Simulation summary

Q: What does HSE06 give for KAgTe [P4/nmm]?
A: The calculated lowest direct band-gap energy E<sub>dir</sub> is 1.632 eV.

Q: What does HSE06 give for CdIn<sub>4</sub>As<sub>4</sub>S [R3m]?
A: The calculated lowest direct band-gap energy E<sub>dir</sub> is 0.250 eV.

Task: estimate the LDA result for the (010) surface of GeSc<sub>2</sub>SeTe<sub>3</sub> [Imm2] (5.8 Å film).
Answer: calculated lowest direct band-gap energy E<sub>dir</sub> 0.983 eV

Q: What does HSE06 give for the (110) surface of YScN2 [P4/mmm] (9.4 Å film)?
A: The calculated lowest direct band-gap energy E<sub>dir</sub> is 1.065 eV.

Task: estimate the r2SCAN+D3(BJ) result for the (100) surface of tetragonal zirconium oxysulfide (3.6 Å film).
Answer: calculated lowest direct band-gap energy E<sub>dir</sub> 2.614 eV

Task: estimate the HSEsol result for the (11-20) surface of Al<sub>2</sub>PAs [R3m] (6.0 Å film).
Answer: calculated lowest direct band-gap energy E<sub>dir</sub> 0.950 eV

Task: estimate the r2SCAN result for zirconium dioxide (ZrO<sub>2</sub>) [Pca2<sub>1</sub>].
Answer: calculated lowest direct band-gap energy E<sub>dir</sub> 4.469 eV
Experimentally, ZrO2 (monoclinic, P21/c) has a smallest direct gap of 5.3 eV (electron energy loss spectroscopy).

Q: What does PBE give for magnesium oxide (MgO) [Fm-3m]?
A: The calculated lowest direct band-gap energy E<sub>dir</sub> is 4.461 eV.
Measurements on MgO (Fm-3m) find a band gap of 7.8 eV (direct).

Task: estimate the LDA (VWN) result for the (0001) surface of A-lanthana (12.1 Å film).
Answer: calculated lowest direct band-gap energy E<sub>dir</sub> 3.985 eV
As measured, La2O3 (C-form, Ia-3) has an optical gap of 5.6 eV (film, onset of strong absorption, UV absorption edge).

Task: estimate the RPBE result for the (11-20) surface of WZ aluminum arsenide (10.0 Å film).
Answer: calculated lowest direct band-gap energy E<sub>dir</sub> 1.832 eV
Measurements on bulk AlAs (cubic, F-43m) find a smallest direct gap of 2.95 eV.

Task: estimate the HSE06@PBE result for the (001) surface of ZnWO4 [P2/c] (9.8 Å film).
Answer: calculated lowest direct band-gap energy E<sub>dir</sub> 4.920 eV

Task: estimate the PBEsol result for the (11-20) surface of hexagonal-diamond germanium [P6<sub>3</sub>/mmc] (10.0 Å film, hydrogen-capped).
Answer: calculated lowest direct band-gap energy E<sub>dir</sub> 1.218 eV

Task: estimate the LDA result for the (11-20) surface of Al<sub>2</sub>AsSb [R3m] (8.4 Å film).
Answer: calculated lowest direct band-gap energy E<sub>dir</sub> 1.218 eV

Q: What does PBE+D4 give for the (11-20) surface of CuPt-ordered In<sub>2</sub>PAs (4.2 Å film)?
A: The calculated lowest direct band-gap energy E<sub>dir</sub> is 1.720 eV.

Q: What does rev-vdW-DF2 give for the (100) surface of SnSi<sub>3</sub> [C2/m] (9.9 Å film, hydrogen-capped)?
A: The calculated lowest direct band-gap energy E<sub>dir</sub> is 1.023 eV.

Task: estimate the HSE06@PBE result for a 2D sheet of SnPtS<sub>4</sub> [P2/m] (3 layers).
Answer: calculated lowest direct band-gap energy E<sub>dir</sub> 2.088 eV

Task: estimate the HSE06@PBE result for the (100) surface of Ga<sub>2</sub>InPAs<sub>2</sub> [I-4m2] (8.1 Å film).
Answer: calculated lowest direct band-gap energy E<sub>dir</sub> 1.713 eV

Task: estimate the PBEsol+D3 result for the (100) surface of gallium(III) sulfide (Ga<sub>2</sub>S<sub>3</sub>) [Imm2] (3.6 Å film).
Answer: calculated lowest direct band-gap energy E<sub>dir</sub> 2.766 eV
In experiments on bulk Ga2S3 (Cc), the band gap is 3.2 eV.

Q: What does PBE0@PBE give for indium(I) iodide (InI) [Cmcm]?
A: The calculated lowest direct band-gap energy E<sub>dir</sub> is 2.280 eV.

Task: estimate the PBE0@PBE result for the (110) surface of Pb3S2Se [I4/mmm] (6.0 Å film).
Answer: calculated lowest direct band-gap energy E<sub>dir</sub> 2.627 eV

Q: What does HSE06 give for the (100) surface of Al<sub>3</sub>PAs<sub>2</sub> [I-4m2] (4.0 Å film)?
A: The calculated lowest direct band-gap energy E<sub>dir</sub> is 2.914 eV.

Task: estimate the RPBE result for the (11-20) surface of Pb<sub>2</sub>SSe [R-3m] (8.6 Å film).
Answer: calculated lowest direct band-gap energy E<sub>dir</sub> 1.392 eV
In the lab, bulk PbS0.5Se0.5 (alloy, Fm-3m) shows a band gap of 0.33 eV (300 K).

Q: What does HSE06@PBE give for the (11-20) surface of NaBiF4 [R-3m] (4.0 Å film)?
A: The calculated lowest direct band-gap energy E<sub>dir</sub> is 6.086 eV.

Task: estimate the HSE06@PBE result for a 2D sheet of BiSbSe<sub>2</sub>Te [R3m] (1 layer).
Answer: calculated lowest direct band-gap energy E<sub>dir</sub> 1.548 eV
As measured, bulk BiSbSe2Te (alloy, R-3m) has a band gap of 0.26 eV (5 K, onset of infrared transmittance).